MoS$_2$, free-standing 2D crystal
functional: GGA-PBE
lowest optical phonon frequency at Γ (imaginary shown as negative): 276.9 cm⁻¹

WMo$_3$S$_8$ (Cm), uniaxial strain ε = +1.5% along [001]
functional: r²SCAN+D3(BJ)-ATM
lowest optical phonon frequency at Γ (imaginary shown as negative): 26.95 cm⁻¹

HfMoN$_2$ (P$\bar{3}$m1)
functional: PET-MAD-S 1.6 (machine-learned potential)
lowest optical phonon frequency at Γ (imaginary shown as negative): 140.4 cm⁻¹

L12 Pd$_3$Au, biaxially strained by -2% in the (110) plane
functional: GGA-PBEsol
lowest optical phonon frequency at Γ (imaginary shown as negative): 129.5 cm⁻¹

wurtzite InN (P63mc)
functional: GGA-PBEsol
lowest optical phonon frequency at Γ (imaginary shown as negative): 83.00 cm⁻¹

MgCdZn$_2$O$_4$ (P3m1)
functional: MACE-MPA-0 (machine-learned potential)
lowest optical phonon frequency at Γ (imaginary shown as negative): 48.74 cm⁻¹

W$_2$MoSi$_6$ (C222)
functional: GGA-PBE
lowest optical phonon frequency at Γ (imaginary shown as negative): 153.1 cm⁻¹

LiCaN (Pnma), biaxially strained by -1% in the (001) plane
functional: GGA-PBEsol
lowest optical phonon frequency at Γ (imaginary shown as negative): 125.0 cm⁻¹
relative permittivity ε$_r$ (electronic contribution, averaged over directions): 5.908
orientationally averaged refractive index in the long-wavelength limit: 2.431

InGaBi$_2$ (P3m1)
functional: PET-OMAD-S (machine-learned potential)
lowest optical phonon frequency at Γ (imaginary shown as negative): 21.86 cm⁻¹

Rb$_4$ZrSe$_4$ (P$\bar{4}$3m)
functional: MACE-MPA-0 (machine-learned potential)
lowest optical phonon frequency at Γ (imaginary shown as negative): 32.16 cm⁻¹

Ca3CTe (Pm-3m)
functional: GGA-PBEsol
lowest optical phonon frequency at Γ (imaginary shown as negative): 75.97 cm⁻¹

SiGe (P6$_3$mc), under biaxial strain of -4.5% in the (0001) plane, other dimensions fixed
functional: PET-OMat-S (machine-learned potential)
lowest optical phonon frequency at Γ (imaginary shown as negative): 51.07 cm⁻¹

H$_4$NF phase I, biaxially strained by +0.5% in the (0001) plane
functional: r²SCAN
lowest optical phonon frequency at Γ (imaginary shown as negative): 56.56 cm⁻¹
relative permittivity ε$_r$ (electronic contribution, averaged over directions): 1.739
orientationally averaged refractive index in the long-wavelength limit: 1.319
linear birefringence (e-ray index minus o-ray index): 0.001
experiment: unstrained H4NF (solid, P63mc): refractive index 1.315 (at 589 nm)

Cd$_2$SeTe (P$\bar{4}$m2)
functional: GGA-PBEsol
lowest optical phonon frequency at Γ (imaginary shown as negative): 37.42 cm⁻¹

MgZnNF (P$\bar{6}$m2), biaxially strained by -2% in the (0001) plane
functional: SevenNet-0 (machine-learned potential)
lowest optical phonon frequency at Γ (imaginary shown as negative): -138.7 cm⁻¹

graphite (C) (P6$_3$/mmc)
functional: vdW-DF-cx
lowest optical phonon frequency at Γ (imaginary shown as negative): 59.69 cm⁻¹

LiBeAs (P4/nmm), under biaxial strain of +2.25% in the (110) plane, other dimensions fixed
functional: PBEsol+D3(BJ)
lowest optical phonon frequency at Γ (imaginary shown as negative): 110.1 cm⁻¹

cadmoselite (CdSe), uniaxial strain ε = +1% along [0001]
functional: PET-OMat-S+D3(BJ) (machine-learned potential)
lowest optical phonon frequency at Γ (imaginary shown as negative): 33.43 cm⁻¹

CuCd2Al (Pm)
functional: MACE-MPA-0 (machine-learned potential)
lowest optical phonon frequency at Γ (imaginary shown as negative): 42.07 cm⁻¹

Si (Ia-3), at 1.5 GPa
functional: GGA-PBE
lowest optical phonon frequency at Γ (imaginary shown as negative): 154.5 cm⁻¹

wurtzite InSb (P6$_3$mc), under biaxial strain of +3.6% in the (11$\bar{2}$0) plane, other dimensions fixed
functional: PET-OMAD-S+D3(BJ) (machine-learned potential)
lowest optical phonon frequency at Γ (imaginary shown as negative): 31.37 cm⁻¹

Al$_2$PAs (Pmn2$_1$)
functional: GFN1-xTB (tight binding)
lowest optical phonon frequency at Γ (imaginary shown as negative): 63.74 cm⁻¹

4H-SiC (P63mc), -1% biaxial strain in the (0001) plane
functional: GGA-PBE
lowest optical phonon frequency at Γ (imaginary shown as negative): 190.7 cm⁻¹
relative permittivity ε$_r$ (electronic contribution, averaged over directions): 7.087
experiment: unstrained SiC (4-layer polytype, P63mc): electronic permittivity 6.56 (in the basal plane, long-wavelength limit of Cauchy fit to measured indices)

Zr$_3$TiO$_8$ (I$\bar{4}$2m)
functional: GGA-PBE
lowest optical phonon frequency at Γ (imaginary shown as negative): 95.27 cm⁻¹
relative permittivity ε$_r$ (electronic contribution, averaged over directions): 5.709
orientationally averaged refractive index in the long-wavelength limit: 2.389
linear birefringence (e-ray index minus o-ray index): -0.167

TiMo$_2$N$_3$ (P$\bar{3}$m1)
functional: PET-OMat-S (machine-learned potential)
lowest optical phonon frequency at Γ (imaginary shown as negative): 92.66 cm⁻¹

Li$_2$PdH$_4$ (I4/mmm)
functional: GGA-PBEsol
lowest optical phonon frequency at Γ (imaginary shown as negative): 231.0 cm⁻¹

CaHf2W2S6 (P4/mmm)
functional: PET-OMAD-S (machine-learned potential)
lowest optical phonon frequency at Γ (imaginary shown as negative): -100.8 cm⁻¹

RhCoAl2 (P4/mmm), -0.75% uniaxial strain along [100]
functional: MACE-MPA-0 (machine-learned potential)
lowest optical phonon frequency at Γ (imaginary shown as negative): 168.4 cm⁻¹

beta-Si$_3$N$_4$, initially P63/m
functional: GGA-PBEsol
lowest optical phonon frequency at Γ (imaginary shown as negative): 174.0 cm⁻¹
relative permittivity ε$_r$ (electronic contribution, averaged over directions): 4.311
experiment: electronic permittivity 4

Pb2SSe (R-3m), at 2 GPa
functional: LDA
lowest optical phonon frequency at Γ (imaginary shown as negative): 62.39 cm⁻¹

LiGa (Fd$\bar{3}$m)
functional: GGA-PBEsol
lowest optical phonon frequency at Γ (imaginary shown as negative): 172.9 cm⁻¹

PdPtGeSi (P4mm)
functional: SevenNet-l3i5 (machine-learned potential)
remark: doubtful: it relaxed to a cell whose proportions differ from the given one's by over 8%
lowest optical phonon frequency at Γ (imaginary shown as negative): 61.02 cm⁻¹